Simulation summary

Cd3BeSeTe3 [P3m1] | PBEsol | volume per atom 29.6 Å^3/atom
NbMo2S3Se3 [P3m1] | GFN1-xTB (tight binding) (remark: doubtful: it relaxed to a cell whose proportions differ from the given one's by over 8%) | volume per atom 17.9 Å^3/atom
AgRu [Pm-3m] | MS2 | volume per atom 15.0 Å^3/atom
NiGaSe2 [P-4m2], under 3 GPa | mBEEF | volume per atom 20.2 Å^3/atom
Ba6ScPbO2 [P4/mmm], P4/mmm order with 33% unlike pairs | r²SCAN | volume per atom 34.5 Å^3/atom
YCr2Si2 [I4/mmm] | PBEsol | volume per atom 15.7 Å^3/atom
LaNi2Al2 [P4/nmm] | PBEsol | volume per atom 17.2 Å^3/atom
layered perovskite Sr2MoO4, +1% axial strain in the [001] direction | CHGNet 0.3.0 (machine-learned potential) | volume per atom 15.1 Å^3/atom
CsBe4Sb3 [P4/mmm] | r²SCAN | volume per atom 23.6 Å^3/atom
C12H10N2Te2 [P1], under 3 GPa | PET-OMAD-S+D3(BJ) (machine-learned potential) | volume per atom 9.5 Å^3/atom
Ta3TiMn8Al4 [Pm-3m] | PBEsol | volume per atom 13.0 Å^3/atom
CoPdNi3 [Imm2], -1.2% axial strain in the [001] direction | MACE-MPA-0 (machine-learned potential) | volume per atom 11.9 Å^3/atom
PdGeS [Pca21], -0.75% biaxial strain in the (010) plane | PET-MAD-S 1.6 (machine-learned potential) | volume per atom 17.2 Å^3/atom
Ti5Ru6 [Immm], -2% equibiaxial strain in (100) | r²SCAN | volume per atom 14.8 Å^3/atom
CoAg3Au2Sn8 [Pm] | r²SCAN | volume per atom 22.8 Å^3/atom
AuAg6 [R-3m], under 10 GPa | GFN1-xTB (tight binding) | volume per atom 17.8 Å^3/atom
Cd3Zn4SSe6 [Cm], -0.75% axial strain in the [010] direction | HSE06 | volume per atom 24.9 Å^3/atom
AgBiTe2 [P4/mmm] | PBEsol | volume per atom 28.5 Å^3/atom [measured: AgBiTe2 (P-3m1): volume = 29.89 Å³/atom (diffraction)]
RbCuMnTe2 [I-4m2], +1.2% axial strain in the [001] direction | SCAN+rVV10 | volume per atom 28.5 Å^3/atom
YB6 [Pm-3m], +2% biaxial strain in the (110) plane | PET-OMat-S (machine-learned potential) | volume per atom 10.1 Å^3/atom
PtPdGe2 [Pmn2_1] | r²SCAN | volume per atom 16.3 Å^3/atom
B2 PdCu | LDA | volume per atom 12.6 Å^3/atom [measured: volume = 13.34 Å³/atom (diffraction)]
Sn6Ge5C [P3m1] | PET-MAD-S 1.6 (machine-learned potential) | volume per atom 26.7 Å^3/atom
Ti2N2S [Cmc2_1], -1% axial strain in the [001] direction | SevenNet-l3i5 (machine-learned potential) | volume per atom 18.2 Å^3/atom
Mg8SnSi3O16 [Pm] | PBEsol | volume per atom 10.8 Å^3/atom
Ti2Ta3V3 [Immm], under 20 GPa | PBEsol | volume per atom 14.2 Å^3/atom
MgGa2Te4 [P-42m] | r²SCAN | volume per atom 32.5 Å^3/atom
HfVS4 [P-3m1] | LDA | volume per atom 18.0 Å^3/atom
InGa3Al4P8 [R3m] | GFN1-xTB (tight binding) | volume per atom 22.3 Å^3/atom
Ge [Ia-3] | PBEsol | volume per atom 21.0 Å^3/atom [measured: Ge (Fd-3m): volume = 22.63 Å³/atom (diffraction)]
Mg2RuH6 [Fm-3m], -2% axial strain in the [111] direction | HSE06 | volume per atom 7.8 Å^3/atom
Ba2Zn2PSbO [Cm] | r²SCAN | volume per atom 23.9 Å^3/atom